Computed values

CaFe₂I₆ (C2/m)
functional: r²SCAN
largest atomic spin magnetic moment: 3.578 μ_B

ilmenite-type MnNiO₃
functional: r²SCAN+rVV10
largest atomic spin magnetic moment: 2.552 μ_B
measured: ordered moment = 2.2 μB (for Mn, neutron diffraction)

ErOF (erbium oxyfluoride) (P4/nmm)
functional: HSE12s
largest atomic spin magnetic moment: 2.983 μ_B

Ni₂PdO₄ (Cmmm)
functional: GGA-PBEsol
largest atomic spin magnetic moment: 1.349 μ_B

CsRb2MnO4 (I-4)
functional: HSE06
largest atomic spin magnetic moment: 1.659 μ_B

GeCu₂O₄ (C2/c)
functional: mBEEF
largest atomic spin magnetic moment: 0.683 μ_B
measured: GeCu2O4 (I41/amd): ordered moment = 0.89 μB (for Cu, 2 K, neutron powder diffraction)

Cs₂MnCl₅Br (I4mm)
functional: optB88-vdW+U+SOC
largest atomic spin magnetic moment: 3.504 μ_B
magnitude of the largest atomic orbital magnetic moment: 0.003 μ_B

CuFeI₄ (I4̄)
functional: GGA-PBEsol
remark: not the ground state
largest atomic spin magnetic moment: 3.472 μ_B